Simulation summary

V_C^0 in wurtzite tin carbide (space group P63mc, #186) (36-atom supercell, Sn-rich conditions) was studied in MACE-MPA-0 (machine-learned potential), where its energy of formation equals 1.2 eV. RbZnBr3 (space group P63/mmc) was studied in PBEsol, where its orientationally averaged electronic relative permittivity εr,∞ equals 3.565, its orientationally averaged refractive index in the long-wavelength limit equals 1.888 and its signed birefringence (nε − nω) equals 0.061. Te_S in MoSSe (space group P-3m1, #164) (site fraction 1/8) was studied in HSE06@PBE, where its calculated maximum bandgap in the neighbourhood of the Fermi energy equals 1.143 eV and its calculated occupied-unoccupied gap equals 1.143 eV. As measured, MoSSe (P3m1) has an optical gap of 1.78 eV (film, 1 layer, 0 K, photoluminescence of the neutral exciton). Within rSCAN, V_Si^0 in Y2Ti2GeSi (space group P4mm, #99) (24-atom supercell, referenced to the pure elements) (remark: doubtful: it includes the strain energy of another functional's geometry) is found to have an energy of formation of 3.4 eV. BaZrAl4Ge4 (space group P2/m, #10) was studied in SevenNet-l3i5 (machine-learned potential) (remark: doubtful: it relaxed to a cell whose proportions differ from the given one's by over 8%), where its G_VRH equals 18.52 GPa, its VRH Young's modulus equals 50.78 GPa and its Poisson's ratio (Hill) equals 0.371. Bi_Hf in HfZrS4 (space group P2/m, #10) (site fraction 1/4) was studied in PBE+D3(BJ), where its substitutional energy equals 4.8 eV. Within PBE, the (001) surface of NiSbS (space group P213) (6.0 Å film) is found to have a DOS within ~0.2 eV of EF of 0.698 states/eV per atom. S_Se^0 in a sheet of WSSe (supercell of 36 atoms) was studied in PBE, where its thickness between the outermost atoms equals 3.309 Å, its average displacement of first-nearest-neighbor atoms away from the defect site equals -0.006 Å and its maximum host-atom displacement Δr_max equals 0.049 Å. F_i^0 in Al2PSb (space group R3m, #160) (28-atom supercell, referenced to the pure elements) was studied in PBEsol, where its energy of formation equals -3.3 eV. Within PBE+D3, GaAlP2 (010) (space group Pmc21, #26) (6.7 Å thick) is found to have an IP of 5.5 eV. The (001) surface of Ag (space group Fm-3m) (6.1 Å film) was studied in PBEsol, where its surface energy σ equals 1.1 J/m². In the lab, Ag (Fm-3m) shows a mean surface energy of 1.12 J/m² (polycrystal). Within HSE06@PBE, monoclinic aluminum niobate (100) (17.4 Å thick) is found to have an electron affinity of 3.7 eV. Within RPBE, the (11-20) surface of NiZnGaBi (space group P3m1) (6.1 Å film) is found to have a DOS within ~0.2 eV of EF of 0.552 states/eV per atom. Within r2SCAN, CsKS (110) (space group F-43m, #216) (10.9 Å thick) is found to have an electron affinity of 1.0 eV. LaSc (space group P4/mmm, #123) was studied in LDA, where its DOS within ~0.4 eV of EF equals 1.289 states/eV per atom. HfTi2NbN4 (space group P3m1, #156) was studied in PBE, where its cell length a equals 3.011 Å and its c equals 10.64 Å.